{"formula": "FeAl", "sg": "P4/mmm", "xc": "revTPSS", "cell volume per atom [Å3/atom]": 12, "experiment": "FeAl (Pm-3m): volume 12.32 Å³/atom (diffraction)"}
{"formula": "cristobalite-type BAsO₄", "xc": "r²SCAN", "cell volume per atom [Å3/atom]": 11, "experiment": "volume 11.26 Å³/atom (diffraction)"}